First-principles data

Au3AsSe4 (space group #215) by HSEsol → calculated band gap 0.00 eV
GeSe (space group #59) by HSE06 hybrid DFT → calculated band gap 0.52 eV; vs expt.: GeSe (orthorhombic, Pnma): band gap = 1.14 eV (single crystal)
WTiAl10 (space group #149) by WC → calculated band gap 0.00 eV
Cs2WOCl5 (space group #107) by BLYP → calculated band gap 0.00 eV